Calculated properties

ScPdNiGa [#216] was studied in GGA-PBEsol, where its bulk modulus equals 146 GPa.
Within optB86b-vdW, ordered Zr0.5Hf1.5Ta [#123] is found to have a formation energy of 0.15 eV per atom.
Within AM05, NaNbO3 (sodium niobate) [#99] is found to have a formation energy of -2.45 eV per atom. Measurements on NaNbO3 (orthorhombic perovskite, Pbcm) find a formation enthalpy of -1299 kJ/mol (powder, 298 K, oxide melt solution calorimetry with thermochemical cycle).
Within r²SCAN, CuBSSe [I212121] is found to have a mean electronic relative permittivity of 8.353 and a long-wavelength refractive index (mean over directions) of 2.890.
MnGa [#198] was studied in GGA-PBEsol, where its density of states within about 0.2 eV of the Fermi level equals 0.883 states/eV per atom, its spin polarisation near the Fermi level equals -24.74 % and its largest spin moment on one atom equals 2.087 μB.
YTaAs [I4/mmm] was studied in r²SCAN (remark: without LO-TO splitting), where its highest zone-center phonon frequency equals 221 cm⁻¹.
Within GGA-PBEsol, ZrNbTi2Si4 [#6] is found to have a formation energy of -0.83 eV per atom.
zinc-blende cadmium sulfide [#216] (under biaxial strain of +1% in the (111) plane) was studied in r²SCAN, where its lattice constant a equals 5.905 Å, its density equals 4.662 g/cm³, its mean distance to the nearest neighbour equals 2.553 Å, its shortest distance from S to its first shell of neighbours equals 2.553 Å, its longest distance from S to its first shell of neighbours equals 2.559 Å and its strain normal to the (111) plane equals -0.918 %. In experiments on unstrained CdS (zincblende, F-43m), a = 5.83 Å (300 K) and the density is 4.87 g/cm³ (300 K).